First-principles data

* Rh-Ir-Sn compound Rh36IrSn23 in R3: PBEsol formation energy -0.26 eV/atom
* thortveitite-type magnesium pyroarsenate in C2/m: HSE06 formation energy -1.94 eV/atom
* Sc2TiRh5B2 in P4/mbm: r2SCAN formation energy -0.94 eV/atom
* CoCrTeO6 in P2_12_12: r2SCAN+U+rVV10 formation energy -1.41 eV/atom
* dysprosium platinum silicide (DyPt3Si2) in C2/m: r2SCAN formation energy -1.12 eV/atom
* skutterudite rhodium triantimonide: r2SCAN+rVV10 formation energy -0.44 eV/atom [expt.: formation enthalpy = -140 kJ/mol (give or take 0.022, by direct synthesis calorimetry)]
* cobalt palladium niobium telluride (Co2PdNb4Te12) in C2/m: r2SCAN+rVV10 formation energy -0.42 eV/atom
* mercury beryllium selenide (Hg3BeSe4) in I-42m: r2SCAN+rVV10 formation energy -0.39 eV/atom
* scandium titanium nitride (Sc5TiN6) in C2/m: revTPSS formation energy -2.02 eV/atom
* Ca-Pt-Zn compound Ca3Pt2Zn in Pnma: r2SCAN formation energy -0.81 eV/atom
* uranium hafnium niobium carbide (UHfNb2C4) in R3m: r2SCAN formation energy -0.67 eV/atom
* palladium platinum osmium fluoride (Pd8Pt7OsF48) in R-3: r2SCAN0 formation energy -1.70 eV/atom
* CaLa2Ni6 in P6/mmm: r2SCAN formation energy -0.19 eV/atom
* zirconium beryllium silicide (ZrBeSi) in P6_3/mmc: PBEsol formation energy -0.80 eV/atom
* zirconium gallium antimonide (Zr10Ga3Sb3) in P-62m: r2SCAN+rVV10 formation energy -0.74 eV/atom
* Rh3TlPbS2 in R-3m: r2SCAN+rVV10 formation energy -0.45 eV/atom
* copper nickel manganese oxide (Cu2NiMn3O8) in P4_332: r2SCAN formation energy -1.63 eV/atom
* LuMg2SbO6 in R3: r2SCAN formation energy -2.74 eV/atom
* Ce-Mg-Ni compound CeMg2Ni9 in R-3m: r2SCAN formation energy -0.24 eV/atom
* AlTi2O5 in Cmcm: r2SCAN+U formation energy -3.25 eV/atom
* Ag4HgGa3(SO4)8 in C2/m: r2SCANh formation energy -1.34 eV/atom
* Hg2CdSeS2 in Cmc2_1: r2SCAN+rVV10 formation energy -0.38 eV/atom
* Sc16HfGe15O56 in R-3m: r2SCAN formation energy -2.82 eV/atom
* Ba-Ca-Au compound BaCa2Au4 in Immm: r2SCAN+rVV10 formation energy -0.79 eV/atom